VGe₂ (P6₂22) (constrained to the TiGe₂ lattice) was studied in DFT (PBEsol), where its theoretical electronic band gap equals 0.00 eV.

Within hybrid DFT (HSE06), LaPtAs (I4₁md) is found to have a theoretical electronic band gap of 0.00 eV.

Within DFT (PBEsol), BaCuBSe₃ (C2/m) (under 2 GPa) is found to have a theoretical electronic band gap of 0.46 eV.

MgZn2O3 (P3m1) was studied in r²SCANh, where its theoretical electronic band gap equals 2.65 eV. When MgZn2O3 (alloy, P63mc) is measured, the band gap is 3.99 eV (film, optical transmission).

ordered Mo₀.₂₅W₀.₇₅S₂ (P6̄m2) was studied in HISS, where its theoretical electronic band gap equals 1.92 eV. In the lab, Mo0.25W0.75S2 (alloy, P63/mmc) shows a band gap of 2.27 eV (1 layer, 300 K, scanning tunnelling spectroscopy).

Sr₂OS (R3̄m) was studied in DFT (PBEsol), where its theoretical electronic band gap equals 2.24 eV.

Within hybrid DFT (HSE06), AgAlSe₂ (P6₃/mmc) is found to have a theoretical electronic band gap of 1.79 eV. Experiment gives AgAlSe2 (chalcopyrite, I-42d) a band gap of 2.55 eV.

Within HISS, Ti3Sn (Cmcm) is found to have a theoretical electronic band gap of 0.00 eV.

Within r²SCAN+D4, SiC (P42/mnm) (-1% uniaxial strain along [100]) is found to have a theoretical electronic band gap of 2.45 eV. Experimentally, unstrained SiC (α, P63mc) has a band gap of 3.03 eV (0 K, indirect).

K₂CdTe₂ (Ibam) was studied in MGGAC, where its theoretical electronic band gap equals 2.91 eV.

SrZnPdGe₂ (I4̄m2) was studied in DFT (r2SCAN), where its theoretical electronic band gap equals 0.00 eV.

GeO (P6₃mc) was studied in DD-RSH-CAM, where its theoretical electronic band gap equals 2.61 eV.